Computed values

La2Ni4ZnSi3 in P-4m2 by r2SCAN -> ξ_clean (r²SCAN) 737 nm, clean-limit London penetration depth (r2SCAN) 61 nm, r2SCAN product λ⟨ω²⟩ of EPC constant and mean square phonon frequency 170 meV², logarithmic average phonon frequency ω_log in r2SCAN 14.4 meV
Cd4BeSe5 in I-4, No. 82 by AMSET without the carriers' screening of phonons (r²SCAN's bands fitted to HSE06's, with spin-orbit coupling) -> fraction of electron scattering due to polar phonons in the pure crystal at 900 K 96 %, best-to-worst-axis S²σ ratio at 900 K from AMSET, at the electron concentration that maximizes the best-axis S²σ 1.0, maximum n-type power factor along the best axis at 900 K (AMSET) 4.5 μW/(cm K²), electrical conductivity at an electron concentration of 10¹⁹ cm⁻³ and 900 K (AMSET) 99 S/cm, electron mobility at n = 10¹⁹ cm⁻³ and 900 K (AMSET) 62 cm² V⁻¹ s⁻¹
InSiSe3 in R-3, No. 148, temperature: 300 by Boltzmann equation in r²SCAN+rVV10 -> BTE-calculated mean phonon thermal conductivity κ_ph at 300 K using the r²SCAN functional 3.29 W/m-K, lowest directional κ_L at 300 K (r2SCAN, phonon BTE) 1.34 W/m-K, maximum-to-minimum directional phonon thermal conductivity ratio at 300 K from vdW-corrected r²SCAN 3.16, mean fractional phonon linewidth ⟨Γ/ω⟩ at T = 300 K from vdW-corrected r²SCAN 1.7 %, ratio of coherence conductivity κ_c to total lattice thermal conductivity κ_L at 300 K (BTE with the r2SCAN functional) 3.61 %
CaMg4Ir in Pmma, No. 51, (001) facet by r2SCAN -> E_surf 0.80 J m-2
LiSnCl3 in R3c, No. 161 by HSE06 -> atomic volume 26.4 Å^3/atom
Na3LiTeO5 in P-1 by HSE06 -> a-axis lattice thermal conductivity at 300 K (BTE, HSE06) 2.98 W/m-K, HSE06-BTE κ_l ∥ b at 300 K 3.35 W/m-K, lattice part of the thermal conductivity parallel to c at 300 K (Boltzmann transport theory, HSE06 hybrid DFT) 2.41 W/m-K, phonon mean free path at 50% cumulative lattice thermal conductivity at 300 K (BTE, HSE06) 22.7 nm, isotopically pure mean κ_L at 300 K (HSE06, BTE) 2.96 W/m-K, proportion of heat-carrying phonon scattering due to 4-phonon interactions at 300 K (Peierls-Boltzmann equation, HSE06 hybrid functional) 9.6 %
Mg2Pt3O8 in R-3m, No. 166 by r2SCAN -> aa component of the lattice thermal conductivity tensor at 300 K (BTE with r2SCAN force constants) 26.53 W/m-K, κ_ph(300 K) parallel to b from the Peierls–Boltzmann equation at the r²SCAN level 26.53 W/m-K, phonon thermal conductivity along the c axis at 300 K from r2SCAN Boltzmann transport calculations 11.95 W/m-K, phonon mean free path at 50% cumulative lattice thermal conductivity at 300 K (BTE, r2SCAN) 80.0 nm, direction-averaged phonon thermal conductivity of the isotopically pure crystal at 300 K from the Boltzmann transport equation with r2SCAN 21.83 W/m-K, relative weight of four-phonon processes in the scattering of heat-conducting phonons at 300 K (r2SCAN Boltzmann transport) 5.8 %
GdS2 in P2_1/c, No. 14 by Boltzmann equation in the hybrid HSE06 -> relative coherence contribution to the lattice thermal conductivity at 300 K (HSE06) 5.81 %, HSE06 average phonon linewidth-to-frequency ratio at 300 K 1.9 %
CuAuTe2Se2 in P2/c, No. 13 by r²SCAN+rVV10 -> ρ 7.73 g/cc, energy above the convex hull of competing phases 47 meV/atom, atomization energy per atom 3.12 eV atom⁻¹
BaZnCl4 in Pnna by r²SCANh (remark: without LO-TO splitting) -> top zone-centre optical mode 304 1/cm
HoCoGe3 in Cmmm, No. 65 by r2SCAN (remark: 4f moments left out) -> magnetic moment 0.00 μB/atom
CaPt2Au4 in I4/mmm by Ziman's formula (on r²SCAN's electron-phonon coupling, with PBEsol's spin-orbit correction) -> (1/ρ)(dρ/dT) of the phonon-limited resistivity at 300 K in r2SCAN with any SOC correction 0.341 % per K
BaGd2NiO5 in Immm, No. 71 by PBEsol, quasi-harmonic to first order -> direction-averaged linear CTE at 300 K from PBEsol 12.5 ppm/°C, PBEsol mean coefficient of linear thermal expansion (CLTE) between 300 and 1000 K 13.6 ppm/°C, mode-averaged Grüneisen parameter at 300 K calculated with the PBEsol functional 1.99, PBEsol temperature derivative of pressure at constant volume at 300 K 5.18 MPa/K
SnO2 in P-3m1, No. 164 by r²SCAN+rVV10 -> energy separation to the next conduction band at the CBM 4.15 eV, minimum VB1–VB2 splitting over states near the VBM 0.00 eV, effective hole mass m_h* along the direction of smallest mass 1.51 m_e, largest principal effective mass of holes 6.51 m_e, splitting between the spin-up and spin-down valence band maxima 0.00 eV, energy separation between the highest and second-highest valence bands at the VBM k-point 0.99 eV
Al2O3 in R-3c, No. 167 by a learned potential, at 300 K with vibrations, on a structure that the potential relaxed and DFT didn't -> volume at 300 K from a machine-learned potential including vibrational effects 8.50 Å^3/atom [observed: volume = 8.50 Å³/atom (diffraction)]
MgFeCr4O8 in F-43m, No. 216 by r2SCAN (remark: the magnetic order is undecided) -> magnetic moment 0.14 μB/atom